First-principles data

| Compound | Space group | Case | Theory | Remark | Result | experiment |
|---|---|---|---|---|---|---|
| CmS$_{2}$ | P2$_{1}$/m | -1.6% uniaxial strain along [001] | HSE06 | - | largest spin moment on one atom 6.766 μB | - |
| Ba2RuPbS6 | P4/mmm | - | PBEsol | - | energy of formation -0.77 eV per atom | - |
| Cr$_{8}$N | P4$_{2}$/mnm | - | PET-OMat-S (machine-learned potential) | without LO-TO splitting | top optical phonon 712 cm⁻¹ | - |
| Fe3Sn | Pm-3n | - | PET-OMat-S (machine-learned potential) | - | bulk modulus 116 GPa | - |
| C$_{6}$H$_{3}$Br$_{3}$ | C2/c | - | r²SCAN+D3(BJ)+SOC | - | volume 16.1 Å³ per atom | - |
| La$_{4}$Pt$_{2}$Pd$_{2}$As$_{3}$P | C2 | +2% biaxial strain in the (001) plane | r2SCAN | doubtful | energy relative to the unstrained cell 12.86 meV/atom | - |
| VSi$_{4}$C$_{5}$ | R3m | - | PBEsol | - | net moment 0.04 μB per atom | - |
| Ge$_{9}$Sn | I$\bar{4}$ | -1.6% biaxial strain in the (001) plane | HSE06 | - | calculated smallest direct gap 0.687 eV | Ge0.9Sn0.1 (alloy, Fd-3m): smallest direct gap 0.53 eV (film, 59 nm, 82 K, photovoltage spectroscopy) |